Calculated properties

formula	symmetry	case	experiment	method	remark	result
tetragonal KIn<sub>4</sub>I<sub>5</sub>	I4/m	-	-	GGA-PBEsol	-	cell volume per atom 40.2 Å3/atom
Al5AsSb4	R3m	-	-	HSE06 hybrid DFT	without LO-TO splitting	maximum zone-center phonon frequency (no LO-TO splitting) 363 cm-1
orthorhombic NbW	Imma	-	-	GGA-PBEsol	-	cell volume per atom 16.4 Å3/atom
cubic Ni<sub>3</sub>PdIn<sub>4</sub>	Im-3m	-	-	SCAN	doubtful: it includes the strain energy of another functional's geometry	E<sub>f</sub> -0.18 eV per atom
tetragonal Cs<sub>3</sub>KTe<sub>2</sub>	P-4m2	-	-	r2SCAN-L	-	cell volume per atom 55.7 Å3/atom
tetragonal YCuNiGe<sub>2</sub>	I-4m2	-	-	r2SCAN meta-GGA	-	unit-cell parameter a 4.042 Å; c 9.954 Å; D<sub>calc</sub> 7.279 g/cm^3; average nearest-neighbor distance ⟨d<sub>NN</sub>⟩ 2.522 Å
rhombohedral Ba<sub>2</sub>RhPd	R3m	+1.5% [1-100] uniaxial strain	-	HISS+SOC	-	cell volume per atom 38.5 Å3/atom
rhombohedral Cd<sub>4</sub>HgSSe<sub>4</sub>	R3m	(0001) plane strained biaxially by +1.6%, remaining dimensions unchanged	-	DD-r2SCANH	-	calculated lowest direct bandgap 1.081 eV
orthorhombic MgZn<sub>3</sub>O<sub>4</sub>	Cmmm	-3.6% [100] uniaxial strain	MgZn3O4 (alloy, P63mc): band gap = 3.83 eV (film, optical absorption)	r2SCAN meta-GGA	-	calculated lowest direct bandgap 2.030 eV
tetragonal CoPt<sub>2</sub>Ni<sub>2</sub>	I4mm	-	-	r2SCAN meta-GGA	-	net magnetization 0.88 Bohr magnetons per atom
trigonal Si<sub>4</sub>CGe<sub>3</sub>	P3m1	-	-	r2SCAN+rVV10	-	E<sub>f</sub> 0.29 eV per atom
tetragonal SrCu<sub>2</sub>O<sub>2</sub>	I4<sub>1</sub>/amd	+1% [001] uniaxial strain	-	r2SCAN meta-GGA	-	cell volume per atom 14.6 Å3/atom
tetragonal Ir<sub>5</sub>Ni	P4/mmm	-	-	HSE06 hybrid DFT	-	frequency of the lowest Γ-point optical mode (negative values denote imaginary frequencies) 82.52 cm-1
orthorhombic Cu<sub>2</sub>HgGeS<sub>2</sub>Te<sub>2</sub>	Fmm2	(010) plane strained biaxially by +1.6%, remaining dimensions unchanged	-	r2SCAN meta-GGA	-	mean density of states in a window of roughly ±0.2 eV centred on E<sub>F</sub> 0.098 states/eV per atom; strain energy E<sub>s</sub> 4.963 meV per atom; mean in-plane normal stress in the tension-positive convention 1.968 GPa
HfNbSi2O7	C2	-	-	DFT-LDA	-	mean density of states in a window of roughly ±0.4 eV centred on E<sub>F</sub> 0.342 states/eV per atom
monoclinic AgCuGa<sub>2</sub>S<sub>2</sub>Te<sub>2</sub>	C2	same cell size and shape as AgCuIn<sub>2</sub>S<sub>2</sub>Te<sub>2</sub>	-	HISS	-	calculated lowest direct bandgap 1.464 eV
K₂SeSO₅	P1, no. 1	-	-	r2SCAN meta-GGA	without LO-TO splitting	maximum zone-center phonon frequency (no LO-TO splitting) 1115 cm-1
rhombohedral Ti<sub>2</sub>WB<sub>6</sub>	R-3m	-	-	r2SCAN meta-GGA	-	calculated band gap 0.00 eV
Hg2Zn3S3Se2	R3m	-	-	r2SCAN meta-GGA	-	directionally averaged hole effective mass (harmonic mean) 0.255 m_0
orthorhombic Y<sub>3</sub>PS<sub>2</sub>	Immm	-	-	GGA-PBEsol	-	Θ<sub>D</sub> (elastic) 424.0 K
trigonal BaSi2	P-3m1	-	volume = 25.20 Å³/atom (diffraction)	DFT-LDA	-	cell volume per atom 24.0 Å3/atom
monoclinic Sr<sub>2</sub>Sb<sub>2</sub>O<sub>2</sub>S<sub>3</sub>	C2/m	biaxially strained by -2.4% in the (001) plane	unstrained Sr2Sb2O2S3 (P21/c): band gap = 2.44 eV (powder, diffuse reflectance)	r2SCAN meta-GGA	-	calculated band gap 1.37 eV
rhombohedral Mg<sub>2</sub>Cd<sub>2</sub>HgTe<sub>5</sub>	R3m	at p = 3 GPa	-	r2SCAN+rVV10+SOC	-	calculated lowest direct bandgap 0.846 eV
orthorhombic InS	Pnnm	(001) plane strained biaxially by +1%, remaining dimensions unchanged	-	r2SCAN meta-GGA	-	frequency of the lowest Γ-point optical mode (negative values denote imaginary frequencies) 42.67 cm-1; ε<sub>∞</sub> (isotropic average) 7.737; orientationally averaged refractive index in the long-wavelength limit 2.782
chalcopyrite GaAlN<sub>2</sub>	-	biaxially strained by -2.25% in the (001) plane	-	r2SCAN meta-GGA	-	unit-cell parameter a 4.334 Å; c 9.080 Å; D<sub>calc</sub> 4.856 g/cm^3; average nearest-neighbor distance ⟨d<sub>NN</sub>⟩ 1.891 Å; shortest center-to-vertex distance in the N coordination polyhedron 1.874 Å; longest center-to-vertex distance in the N coordination polyhedron 1.941 Å
RbScGeCl₆	P312	under biaxial strain of -2.25% in the (101̄0) plane, other dimensions fixed	-	HSE06 hybrid DFT	-	calculated band gap 4.38 eV
orthorhombic LaTaO<sub>4</sub>	-	-	LaTaO4 (P21/c): highest zone-centre phonon = 832 cm⁻¹ (polycrystal, 97.5% dense, infrared reflectivity fit)	r2SCAN meta-GGA	without LO-TO splitting	maximum zone-center phonon frequency (no LO-TO splitting) 828 cm-1
rhombohedral Mg<sub>2</sub>Zn<sub>3</sub>Se<sub>3</sub>Te<sub>2</sub>	R3m	-	-	MACE-MPA-0+D3(BJ) (machine-learned potential)	without LO-TO splitting	maximum zone-center phonon frequency (no LO-TO splitting) 306 cm-1
tetragonal Zn<sub>3</sub>S<sub>2</sub>Te	I-4m2	-	-	r2SCAN-L	-	cell volume per atom 22.4 Å3/atom
Cd4ZnS2Se3	Imm2	-	-	r2SCAN+SOC	-	E<sub>f</sub> -0.80 eV per atom
monoclinic Sc<sub>4</sub>SnO<sub>8</sub>	C2/m	-	-	GGA-PBEsol	without LO-TO splitting	maximum zone-center phonon frequency (no LO-TO splitting) 736 cm-1
cubic CoPSe	P2<sub>1</sub>3	same cell size and shape as RhPSe	-	GGA-PBEsol	-	calculated lowest direct bandgap 0.963 eV